Calculated properties

At the r²SCAN level, the (1 0 0) surface of Mg2Ge3O8 in C2/m, #12 (4.9 Å film) shows an E_vac − E_VBM of 5.41 eV.
According to TPSS, the (1 1 0) surface of AlSb (8.7 Å film) has an E_vac − E_VBM of 4.91 eV. In the lab, it shows an ionisation energy of 5.22 eV ((110) face).
According to rVV10, a 2D sheet of ordered W0.5Mo0.5O3 in Pmc21, #26 (2 layers) (remark: doubtful) has an E_vac − E_VBM of 8.85 eV.
According to PBEsol, the (11-20) surface of Mg2ZnS3 in P-3m1 (5.4 Å film) has an E_vac − E_VBM of 4.60 eV.
At the PBE+D3(BJ) level, the (11-20) surface of Al2NP in R3m, #160 (6.9 Å film) shows an E_vac − E_VBM of 5.38 eV.
At the PBEsol level, a (001) film of HfO2 (about 10 Å thick, with S for the outermost O) shows an E_vac − E_VBM of 6.88 eV.
According to HSE06@PBE, the (0 0 1) surface of ordered Ge0.5Sn0.5O2 in P21/c, #14 (7.7 Å film) has an E_vac − E_VBM of 8.63 eV.
According to LDA, the (1 0 0) surface of HgSO4 in Pmn21, #31 (13.1 Å film) has an E_vac − E_VBM of 7.79 eV.